Computed values

Task: estimate the MACE-MPA-0 (machine-learned potential) result for orthorhombic HfGeSi₂O₈ (space group Imm2) (1 + 1 superlattice).
Answer: atomic volume 9.6 A^3/atom

Q: What does PET-OMAD-S (machine-learned potential) give for orthorhombic MgCdSeS (space group I2₁2₁2₁) (1 + 1 superlattice)?
A: The atomic volume is 25.3 A^3/atom.

Q: What does PET-MAD-S 1.6 (machine-learned potential) give for trigonal NbWAl₁₀ (space group P312) (1 + 1 superlattice)?
A: The atomic volume is 15.5 A^3/atom.

Q: What does SevenNet-l3i5 (machine-learned potential) give for MoWGe2Si2 (space group P4mm) (1 + 1 superlattice)?
A: The atomic volume is 14.5 A^3/atom.

Q: What does PET-MAD-S 1.6 (machine-learned potential) give for trigonal ZnHg₂STe₂ (space group P3m1)?
A: The atomic volume is 30.0 A^3/atom.

Task: estimate the SevenNet-0 (machine-learned potential) result for orthorhombic RbLaZr₂O₆ (space group Amm2).
Answer: atomic volume 14.9 A^3/atom

Task: estimate the PBE result for Ni3Ga (space group Pm-3m).
Answer: atomic volume 11.5 A^3/atom

Q: What does PBE give for trigonal CuAlO₂ (space group P3m1)?
A: The atomic volume is 11.5 A^3/atom.
As measured, CuAlO2 (R-3m) has a volume of 10.04 Å³/atom (diffraction).